Calculated properties

Calculations on diopside (CaMgO6Si2) (space group C2/c) with GGA-PBEsol yield a volume per atom of 11.0 Å^3/atom. Experiment gives CaMgO6Si2 (C2/c) a volume of 10.97 Å³/atom (diffraction).
With DFT-LDA, we obtain for BaO2Sn (space group P4mm) a volume per atom of 17.2 Å^3/atom.
Calculations on OSSn (space group P2_13) with DFT-LDA yield a volume per atom of 15.3 Å^3/atom.
With GGA-PBEsol, we obtain for chalcopyrite CuGaTe2 a volume per atom of 26.8 Å^3/atom.
Calculations on 6H-CSi (space group P6_3mc) with PET-OMat-S+D3(BJ) (machine-learned potential) yield a volume per atom of 10.3 Å^3/atom. When it is measured, the volume is 10.36 Å³/atom (6-layer polytype, diffraction).
Calculations on InGa2As3 (space group Imm2) (at 1 GPa) with DFT-LDA yield a volume per atom of 23.8 Å^3/atom.
Calculations on Mg4SSe3 (space group Cm) (Cm ordering, 42% unlike pairs) with GGA-PBEsol yield a volume per atom of 25.2 Å^3/atom.
With GGA-PBEsol, we obtain for cubic double perovskite Ba2FeMoO6 (under uniaxial strain of +0.75% in the [111] direction) a volume per atom of 13.1 Å^3/atom. When unstrained Ba2FeMoO6 (Fm-3m) is measured, the volume is 13.13 Å³/atom (diffraction).
With GGA-PBE, we obtain for Ba2O9SrTi3 (space group P4/mmm) (under uniaxial strain of -1% in the [001] direction) a volume per atom of 12.7 Å^3/atom.
Calculations on AgF6Si (space group P-1) with GGA-PBE yield a volume per atom of 13.5 Å^3/atom.
Calculations on low quartz (O2Si) with PW91 yield a volume per atom of 12.8 Å^3/atom. When O2Si (P3121) is measured, the volume is 12.56 Å³/atom (298 K, diffraction).
Calculations on Li2MoO6Ti (space group R-3) with DFT-LDA yield a volume per atom of 9.6 Å^3/atom.